Q: What does rMS-RPBEl give for a (001)-oriented surface of Ti2MoGe6 (C222) (slab thickness = 13.4 Å)?
A: The density of states within about 0.2 eV of the Fermi level is 0.664 states/eV per atom.

Task: estimate the LDA result for an indium-for-tin substitution (In_Sn) in Cu2HgSnSSe3 (Cm) (site fraction 1/4) (remark: doubtful: it includes the strain energy of another functional's geometry).
Answer: substitution energy -0.39 eV

Task: estimate the PET-MAD-S 1.6 (machine-learned potential) result for Cs2K2Mg4Sb3As (I4mm).
Answer: volume 33.2 Å³ per atom

Task: estimate the r²SCAN result for In3AlAs2Sb2 (P1).
Answer: computed widest gap near the Fermi level 0.295 eV and computed gap between filled and empty levels 0.295 eV

Task: estimate the PBEsol+D3(BJ) result for a neutral Li interstitial in RbHg2F5 (Immm) (32-atom cell).
Answer: computed widest gap near the Fermi level 1.222 eV and computed gap between filled and empty levels 0.000 eV

Q: What does LDA give for a neutral B interstitial in Sc2NO (R-3m) (28-atom cell)?
A: The density of states within about 0.4 eV of the Fermi level is 0.216 states/eV per atom.

Task: estimate the mBEEF result for a neutral gold vacancy (V_Au) in Sc4AuAg2In (R-3m) (supercell of 32 atoms).
Answer: density of states within about 0.4 eV of the Fermi level 0.781 states/eV per atom

Q: What does vdW-DF-cx give for In7GaSe7S (Pm)?
A: The computed widest gap near the Fermi level is 0.401 eV and the computed gap between filled and empty levels is 0.401 eV.

Task: estimate the HSE06 result for a (100)-oriented surface of LaPtAuSi2 (P4/nmm) (slab thickness = 12.9 Å).
Answer: work function 4.13 eV

Q: What does vdW-DF-C09 give for a (100)-oriented surface of Rh4Ni3Ge (I4/mmm) (slab thickness = 7.6 Å)?
A: The net magnetic moment is 0.18 μB per atom.

Task: estimate the PBEsol result for a neutral germanium self-interstitial (Ge_i) in Ca2FeIr4Ge3 (P-4m2) (supercell of 30 atoms) (remark: not the ground state).
Answer: density of states within about 0.4 eV of the Fermi level 0.517 states/eV per atom, spin polarisation near the Fermi level -16.46 %, net spin moment of the cell 7.087 μB and largest spin moment on one atom 2.723 μB

Task: estimate the PBEsol result for a mercury-for-silver substitution (Hg_Ag) in K2AuAgO4 (Pm) (site fraction 1/4) (remark: doubtful: two programs disagree under PBEsol).
Answer: substitution energy 0.23 eV

Task: estimate the r²SCAN result for Ga4BAs4Sb (R3m).
Answer: lattice constant a 3.964 Å, lattice constant c 48.79 Å, density 5.336 g/cm³, mean distance to the nearest neighbour 2.365 Å and shortest distance between two atoms 2.068 Å

Task: estimate the r²SCAN result for Ni3CuAl6 (P3m1).
Answer: lattice constant a 4.029 Å and lattice constant c 9.777 Å

Q: What does r2SCAN+rVV10 give for an iron-for-manganese substitution (Fe_Mn) in TiW2Mn (F-43m) (site fraction 1/8)?
A: The density of states within about 0.4 eV of the Fermi level is 0.626 states/eV per atom.

Q: What does PBEsol give for a (001)-oriented surface of CdSe (P42/mnm) (slab thickness = 4.3 Å)?
A: The ionization potential is 6.00 eV.
As measured, CdSe (P63mc) has an ionisation energy of 6.6 eV (photoemission threshold).

Task: estimate the HSE06 result for AgTeF6 (Fm-3m).
Answer: density of states within about 0.4 eV of the Fermi level 0.159 states/eV per atom

Q: What does MS0 give for PrTeCl (P4/nmm)?
A: The volume is 27.7 Å³ per atom.

Q: What does HSE06 give for MnNi3Zn2 (P-3m1) (remark: doubtful: it includes the strain energy of another functional's geometry)?
A: The formation energy is -0.28 eV per atom.

Task: estimate the SevenNet-l3i5 (machine-learned potential) result for a (100)-oriented surface of YFePdSi2 (I-4m2) (slab thickness = 7.9 Å).
Answer: surface energy 1.44 J/m²

Task: estimate the r²SCAN result for a (010)-oriented surface of FePd6Au5 (Cmmm) (slab thickness = 11.9 Å).
Answer: work function 5.17 eV

Q: What does MACE-MPA-0 (machine-learned potential) give for Zn2HfSiO6 (R3)?
A: The formation energy is -2.49 eV per atom.

Q: What does HSE12s give for a neutral Sc vacancy in MgSc2InN (P4/mmm) (30-atom cell)?
A: The density of states within about 0.4 eV of the Fermi level is 0.257 states/eV per atom.

Task: estimate the PET-MAD-S 1.6 (machine-learned potential) result for a neutral arsenic vacancy (V_As) (site 2 of 2) in Ca3YHf2As6 (C2/m) (36-site supercell, all Δμ = 0 relative to the elemental phases).
Answer: formation energy 2.14 eV

Q: What does AM05+U give for a neutral oxygen vacancy (V_O) in MnO (R-3m) (-3.6% biaxial strain in the (0001) plane, 28-atom supercell)?
A: The computed widest gap near the Fermi level is 1.827 eV and the computed gap between filled and empty levels is 1.827 eV.
Experimentally, undoped MnO (Fm-3m) has a band gap of 3.6 eV (298 K).

Q: What does HSE12s give for a two-dimensional structure of In2TeSe (P-3m1) (2-layer stack)?
A: The ionization potential is 5.98 eV.

Q: What does LDA give for Cr2ZrS4 (C2/m) (remark: doubtful: it includes the strain energy of another functional's geometry)?
A: The formation energy is -1.14 eV per atom.

Task: estimate the OFR2 result for an antimony-for-tin substitution (Sb_Sn) in Ba2Sr3Ga5Sn (P-6m2) (site fraction 1/4) (remark: doubtful: it includes the strain energy of another functional's geometry).
Answer: substitution energy -0.81 eV

Q: What does HSE06 give for a neutral chlorine vacancy (V_Cl) (next to 5 Li) in Li5CrCl8 (Cmmm) (supercell of 28 atoms)?
A: The computed widest gap near the Fermi level is 2.901 eV, the computed gap between filled and empty levels is 0.000 eV, the net spin moment of the cell is 7 μB and the largest spin moment on one atom is 3.367 μB.

Q: What does r²SCAN give for a vanadium-for-niobium substitution in TaNb2C2 (R-3m) (site fraction 1/14)?
A: The substitution energy is 0.32 eV.

Task: estimate the optB86b-vdW result for a (001)-oriented surface of TiGe (Cmcm) (slab thickness = 16.5 Å).
Answer: work function 4.10 eV

Q: What does r²SCAN give for a (10-10)-oriented surface of UCoAl (P-62m) (slab thickness = 22.3 Å) (remark: doubtful)?
A: The net magnetic moment is 0.58 μB per atom.